AlGa2NAs2 (space group No. 8) by HSE06 (remark: doubtful) => theoretical direct band gap 0.334 eV
thallium cadmium iodide (Tl3Cd2I7) (space group No. 55) by HSE06 => theoretical direct band gap 2.594 eV
Al2InAs2Sb (space group No. 119), (100) surface, 10.6-Å-thick slab by HSE06 => theoretical direct band gap 1.691 eV
Ca6S5 (space group C2/m), (010) surface, 17.9 Å film by r²SCAN => theoretical direct band gap 0.681 eV
Hg3STe2 (space group No. 36), (010) surface, 3.8-Å-thick slab by HISS => theoretical direct band gap 1.923 eV
RhLaAsF (space group No. 129), (101) surface, 3.6-Å-thick slab by HSE06 => theoretical direct band gap 0.934 eV
TaSe2H (space group No. 160), free-standing 2D crystal, 2-layer slab by HSE12s => theoretical direct band gap 3.000 eV
barium molybdenum oxide (BaMoO4) (space group No. 11), (100) surface, 13.8-Å-thick slab by HSE06 => theoretical direct band gap 5.771 eV [lab value: bulk BaMoO4 (scheelite, I41/a): optical gap = 4.5 eV (powder, ball-milled 5 h at 500 rpm, crystallite size 24 nm, UV-Vis absorption)]
magnesium cadmium zinc telluride (MgCdZnTe3) (space group No. 44), (010) surface, 4.5-Å-thick slab by GGA-PBEsol => theoretical direct band gap 2.179 eV
Al5As3Sb2 (space group Cm) by MS2 => theoretical direct band gap 1.527 eV
ordered CdS0.6Te0.4 (space group No. 44), (100) surface, 6.5-Å-thick slab by HISS => theoretical direct band gap 2.864 eV
W2SeTe3 (space group Cm) by HSE06 => theoretical direct band gap 1.427 eV
Ca2GeS4 (space group Fddd), (001) surface, 7.5 Å film by r2SCAN+D3(BJ) => theoretical direct band gap 2.811 eV
Cs3TaO4 (space group I-42m), (100) surface, 9.2 Å film by HSE12s => theoretical direct band gap 3.694 eV
LaIrO4 (space group P21/c), (001) surface, 3.7 Å film by HSE06 => theoretical direct band gap 2.182 eV
tin zirconium sulfide (SnZrS3) (space group No. 62), (010) surface, 3.7-Å-thick slab by HSE06 => theoretical direct band gap 2.896 eV [lab value: bulk SnZrS3 (Pnma): band gap = 1.16 eV (powder, optical measurement)]